We ran r2SCAN+D4 on orthorhombic silicon disulfide and found that its mean atomic volume is 24.6 A^3/atom. Measurements on it find a volume of 24.65 Å³/atom (diffraction). We ran r2SCAN0 on RbTbSe2 (R-3m) and found that its mean atomic volume is 30.7 A^3/atom. In experiments on it, the volume is 30.37 Å³/atom (153 K, diffraction). We ran HSE06, corrected for spin-orbit coupling on PbVO3Cl (Pnma) and found that its heat of formation is -1.88 eV per atom. When scandium chloride (No. 148) is calculated with DFT-r2SCAN, the lattice constant a is 6.412 Å and the lattice parameter c is 18.324 Å. In the lab, it shows a = 6.39, c = 17.82 Å (DO5). When cubic strontium titanate is calculated with vdW-DF2, the elastic tensor component C33 is 289 GPa, the elastic tensor component C44 is 107 GPa and the elastic tensor component C66 is 107 GPa. In the lab, SrTiO3 (Pm-3m) shows a C44 of 125 GPa (cubic perovskite, resonant ultrasound spectroscopy). When Bi2CdS4 (C2/m) (on the r2SCAN+rVV10 structure) is calculated with evGW0, the calculated bandgap energy is 2.08 eV. When Eu2 Ge2 O1 S6 Zn1 (No. 113) is calculated with PBE0, the Eu spin magnetic moment ms is 6.88 Bohr magnetons. When B1 Li1 O3 Sr1 (No. 14) is calculated with r2SCAN+rVV10, the mean atomic volume is 11.3 A^3/atom. Measurements on it find a volume of 11.64 Å³/atom (diffraction). We ran r2SCAN+rVV10 on aluminum arsenide and found that its zone-center transverse-optic mode frequency ωTO is 360 cm⁻¹. In the lab, it shows a zone-centre TO phonon of 361.7 cm⁻¹ (cubic, 298 K, Raman scattering). When rock-salt EuSe (Fm-3m) is calculated with r2SCAN+rVV10, the Eu spin magnetic moment ms is 6.83 Bohr magnetons. Experimentally, it has an ordered moment of 6.96 μB (NaCl type, for Eu, extrapolated to 0 K). When galena (lead sulfide) is calculated with r2SCAN+D4, the ω_max(Γ) with LO-TO splitting is 223 cm⁻¹ and the ωLO(q → 0) is 223 cm⁻¹. Experimentally, it has a zone-centre LO phonon of 212 cm⁻¹ (NaCl type, 300 K). When MoF5 (C2/m) is calculated with DFT-PBE (remark: it relaxed far from the starting structure), the Mo spin magnetic moment ms is 0.44 Bohr magnetons. When claudetite (As2O3) (P21/c) is calculated with DFT-PBEsol, the mean atomic volume is 15.7 A^3/atom. Measurements on As2O3 (P21/c) find a volume of 16.34 Å³/atom (298 K, diffraction). When beta-silver iodide (No. 186) is calculated with BEEF-vdW, the isotropic modulus of rigidity is 4.73 GPa, the orientation-averaged Young's modulus is 13.2 GPa, the ν_iso is 0.396, the elastic tensor component C11 is 27.9 GPa, the elastic tensor component C12 is 18.9 GPa and the elastic tensor component C13 is 16.4 GPa. Experiment gives AgI (P63mc) a shear modulus of 4.39 GPa (wurtzite, 298 K, Hill average of measured single-crystal constants, ultrasonic pulse), a Young's modulus of 12 GPa (β), a Poisson's ratio of 0.413 (wurtzite, 298 K, Hill average of measured single-crystal constants, ultrasonic pulse), a C11 of 29.3 GPa (wurtzite, 298 K), a C12 of 21.3 GPa (wurtzite, 298 K) and a C13 of 19.6 GPa (β, single crystal, 298 K, constant electric field). When Pt3 Tm1 (No. 221) is calculated with RPBE, the heat of formation is -1.04 eV per atom. Experiment gives it a formation enthalpy of -364.4 kJ/mol (powder, direct synthesis calorimetry). When smithsonite (zinc carbonate) is calculated with r2SCAN0, the heat of formation is -1.64 eV per atom. As measured, it has a formation enthalpy of -1.6848 eV/atom (298.15 K).